DFT results

Q: What does DFT (PBEsol) give for LaRu3Si2 in P6/mmm (relaxed from P63/mcm)?
A: The V/N is 16 Å³ per atom.
In the lab, LaRu3Si2 (P63/m) shows a volume of 16.55 Å³/atom (diffraction).

Task: estimate the MACE-MPA-0 (machine-learned potential) result for Ba2MnVSb4 in I-4m2 (under biaxial strain of -1.5% in the (001) plane) (remark: not the ground state).
Answer: V/N 30 Å³ per atom

Task: estimate the rev-vdW-DF2 result for Ga2SeTe2 in R-3m.
Answer: V/N 25 Å³ per atom

Task: estimate the DFT (PBEsol) result for K6NbPSe8 in R3.
Answer: V/N 31 Å³ per atom